Q: What does PBEsol give for GaNiSi2O6 in R3?
A: The calculated band-gap energy is 0.0 eV.

Q: What does PBEsol give for AlIn5P4Sb2 in Cm (+1% [010] uniaxial strain)?
A: The calculated band-gap energy is 0.0 eV.

Task: estimate the LDA result for AuInGeSe2S2 in C2 (+0.8% uniaxial strain along [100]).
Answer: calculated band-gap energy 0.7 eV

Task: estimate the revTPSS result for VMo2Se2Te4 in P3m1.
Answer: calculated band-gap energy 0.0 eV

Q: What does PBEsol give for the Rh-Ni-Pt compound Rh6NiPt in Cmmm?
A: The calculated band-gap energy is 0.0 eV.

Task: estimate the HISS result for Zr2MnPt9 in P4/mmm.
Answer: calculated band-gap energy 0.0 eV

Task: estimate the HSE06 result for ordered MgGeSb0.5P0.5As in P1.
Answer: calculated band-gap energy 1.4 eV

Q: What does r2SCAN give for Ga7AlTe3Se5 in P3m1 (-1.5% biaxial strain in the (0001) plane)?
A: The calculated band-gap energy is 1.0 eV.

Q: What does GAM give for Cs2Li2ZrSe4 in C222?
A: The calculated band-gap energy is 2.6 eV.

Task: estimate the BEEF-vdW result for Ag3BiO6 in Cmmm.
Answer: calculated band-gap energy 0.0 eV

Q: What does r2SCAN+SOC give for the W-Ru-Al compound WRu6Al5 in Cmmm?
A: The calculated band-gap energy is 0.0 eV.

Task: estimate the r2SCAN result for the Fe-Ir-In compound FeIr4In3 in P4/mmm.
Answer: calculated band-gap energy 0.0 eV

Task: estimate the LDA result for the Ti-Mn-Pd-Cd compound TiMnPdCd in Pmmm ((010)-plane biaxial strain: +1.5%) (remark: doubtful).
Answer: calculated band-gap energy 0.0 eV

Q: What does HSE06+D3 give for SnH8 in I-4m2 (at 1 GPa)?
A: The calculated band-gap energy is 6.6 eV.

Task: estimate the GW (G0W0@r2SCAN) result for monoclinic AgCNS ([100]–[010] shear strain: +2.25%).
Answer: calculated band-gap energy 3.8 eV
When AgCNS (C2/c) is measured, the band gap is 3.4 eV (powder, nanostructure, diffuse reflectance).

Q: What does DD-PBE0 give for pyrite-type ZnO2 (ε = +3% along [110], all other strain components zero)?
A: The calculated band-gap energy is 4.8 eV.
Measurements on ZnO2 (Pa-3) find a band gap of 4.6 eV (nanostructure, optical absorption).

Task: estimate the r2SCAN-L result for ordered Ta0.5Nb0.5W3 in P4/mmm ((001)-plane biaxial strain: +3%).
Answer: calculated band-gap energy 0.0 eV

Task: estimate the HSE06 result for ordered SnWS1.5Se2.5 in P3m1.
Answer: calculated band-gap energy 0.0 eV

Q: What does HISS+SOC give for LaPdCuCd in R3m?
A: The calculated band-gap energy is 0.0 eV.

Task: estimate the HSE06 result for NaBiS2 in I41/amd.
Answer: calculated band-gap energy 1.2 eV
In the lab, NaBiS2 (alloy, Fm-3m) shows a band gap of 1.4 eV (nanostructure, optical absorption).

Q: What does HSE06 give for B3AlN3Sb in Pm?
A: The calculated band-gap energy is 0.0 eV.

Task: estimate the HSE06 result for the calcium magnesium hafnium nitride CaMg2Hf9N3 in P-3m1.
Answer: calculated band-gap energy 0.0 eV

Q: What does r2SCAN give for ordered CdSn0.5Ge0.5As2 in I-42m ([110]–[001] shear strain: +4.5%)?
A: The calculated band-gap energy is 0.0 eV.

Q: What does HSE06 give for the Nb-Ag-Pd compound Nb6AgPd3 in Amm2?
A: The calculated band-gap energy is 0.0 eV.

Q: What does PBEsol give for the hafnium gold arsenide Hf2AuAs4 in P-4m2 (lattice parameters set to Hf2CuAs4 values)?
A: The calculated band-gap energy is 0.0 eV.

Q: What does HSEsol give for the calcium vanadium sulfide CaVS3 in Pnma?
A: The calculated band-gap energy is 0.0 eV.

Q: What does HSE06 give for ordered HgSnSe0.5Te1.5 in C2/m (lattice parameters set to Pb2Sn2SeTe3 values)?
A: The calculated band-gap energy is 0.0 eV.

Q: What does PBE0 give for the Mg-Nb-Fe-Al compound MgNbFeAl in F-43m (lattice parameters set to MgNbRuAl values)?
A: The calculated band-gap energy is 1.7 eV.

Task: estimate the r2SCAN-L result for Zn2Mg5Se3Te4 in R3m.
Answer: calculated band-gap energy 1.8 eV

Q: What does HISS+SOC give for the Pt-Cu-Al compound Pt4Cu5Al3 in P3m1 (lattice parameters set to Ag4Cu5Al3 values)?
A: The calculated band-gap energy is 0.0 eV.

Task: estimate the PBEsol+DMFT result for the lanthanum iron telluride La2FeTe in R-3m.
Answer: calculated band-gap energy 0.0 eV

Q: What does HSE06 give for CoPtCuAl6 in P4mm?
A: The calculated band-gap energy is 0.0 eV.